* La1 Nd1 in R-3m: PBE density of states within about 0.2 eV of the Fermi energy 2.744 states/eV per atom, mean magnitude of the group velocity on the Fermi surface 2.003 10⁵ m/s, spin polarisation near the Fermi level 50.08 %, largest atomic spin magnetic moment 3.290 Bohr magnetons
* Al1 Ga1 In1 P3 in P3m1: LDA compression modulus 82 GPa
* O4 Pb1 Ti1 in Cmmm, +2.4% biaxial strain in the (001) plane: HSE06 calculated band gap Eg 2.23 eV
* Br2 Cl2 Na1 Sb1 in Pm, +2% biaxial strain in the (100) plane: PBE+D3(BJ) E_strained − E_unstrained 2.120 meV/atom, avg. in-plane stress (+ = tension) 0.593 GPa
* C4 Si3 Zr1 in P3m1: HSE06@PBE calculated Eg^dir 2.064 eV
* LiKBr2 in P4/mmm: AM05 calculated band gap Eg 3.12 eV
* Al1 V1 in P-6m2: LAK ΔHf -0.25 eV atom⁻¹
* In2 O5 Zn2 in P63/mmc: PBE V/N 13.5 Å3/atom
* platinum diselenide (PtSe2), 2D sheet: PBEsol a 3.698 Å, nearest-neighbor distance averaged over all atoms 2.500 Å, thickness between the outermost atoms 2.599 Å
* Co3 Ni2 in C2/m: r²SCAN+rVV10 (remark: doubtful: it includes the strain energy of another functional's geometry) ΔHf -0.01 eV atom⁻¹
* Si2GeO6 in C222, -1% biaxial strain in the (001) plane: rigid-ion Morse (force field) V/N 14.8 Å3/atom
* Co2 Ir1 Ni1 Si4 in Pm: LDA density of states within about 0.2 eV of the Fermi energy 0.403 states/eV per atom
* Ge1 Sc2 Si1 V2 in P4mm, +2% uniaxial strain along [100]: PBE V/N 16.9 Å3/atom
* Zr2HfTiO8 in P1, +1% biaxial strain in the (100) plane, other dimensions held: LDA calculated Eg^dir 2.940 eV
* LN (LiNbO3) in P21/c: PBE calculated band gap Eg 3.41 eV [measured: LiNbO3 (R3c): band gap 4.0 eV (approximate)]
* VReS4 in P-3m1, at 0.5 GPa: rev-vdW-DF2 density of states within about 0.4 eV of the Fermi energy 0.728 states/eV per atom, spin polarisation near the Fermi level -4.51 %, largest atomic spin magnetic moment 0.496 Bohr magnetons
* C4 Hf1 Mo1 Ti2 in C2/m, -2.4% uniaxial strain along [010]: r2SCAN density of states within about 0.2 eV of the Fermi energy 0.322 states/eV per atom, E_strained − E_unstrained 9.766 meV/atom, axial stress under uniaxial loading (tensile positive) -12.07 GPa
* S2 Se1 Zn3 in P3m1: PBEsol effective mass of electrons 0.14 m_e
* Ag2 O6 Sn1 W1 in R-3: LAK ΔHf -1.62 eV atom⁻¹
* In2PAs in Pmn21, +1% uniaxial strain along [100], other dimensions held: PBE calculated band gap Eg 0.00 eV
* Fe4SbP in P4mm, on the lattice of Fe4AsP: PBE magnetization M 0.00 μB per atom
* Lu2 O9 Sc3 Y1 in P3m1, +1.5% biaxial strain in the (0001) plane: r2SCAN V/N 12.2 Å3/atom
* Cd1 Ga2 Ge1 N4 in I-4: PBEsol effective mass of electrons 0.12 m_e
* Ge2 S1 Se1, 2D sheet, +2% uniaxial strain in its plane, at right angles to a shortest lattice vector, other dimensions held: PBEsol (remark: without LO-TO splitting) highest-frequency Γ mode without LO–TO splitting 311 cm⁻¹
* WMoIrAg in Pmm2: PET-OMat-S (machine-learned potential) G_Hill 100.2 GPa, aggregate Young's modulus Y (VRH) 264.3 GPa, νH 0.319, isotropic aggregate VP 4.948 km s⁻¹, isotropic aggregate VS 2.549 km s⁻¹, Debye temperature from elastic wave velocities 340.0 K
* silicon dioxide (SiO2) in Pccn, +2% biaxial strain in the (100) plane: rSCAN calculated Eg^dir 6.214 eV [measured: unstrained SiO2 (P42/mnm): optical gap 8.75 eV (single crystal, 290 K, optical absorption threshold)]
* Mo4 S3 Te5 in Pm: PBE+D3(BJ) calculated band gap Eg 0.56 eV
* Al1 Co2 Ti1 in P4/mmm: EAM (force field) (remark: doubtful: it relaxed to a cell whose proportions differ from the given one's by over 8%) single-crystal elastic constant C11 175.9 GPa, single-crystal elastic constant C12 23.72 GPa, single-crystal elastic constant C13 114.1 GPa, single-crystal elastic constant C33 174.2 GPa, single-crystal elastic constant C44 67.41 GPa
* Al2 Ca1 Hf1 O6 in R32: MACE-MPA-0 (machine-learned potential) V/N 10.1 Å3/atom
* NiAl2 in P-3m1, +1.5% biaxial strain in the (0001) plane: PBEsol lowest zone-centre optic mode frequency (negative when imaginary) 169.9 cm⁻¹
* Ge1 Si1 V1 Zr1 in Pmm2: LDA ΔHf -0.46 eV atom⁻¹
* Au1 Li3 in Fm-3m: PET-OMAD-S (machine-learned potential) V/N 15.0 Å3/atom [measured: volume 15.64 Å³/atom (diffraction)]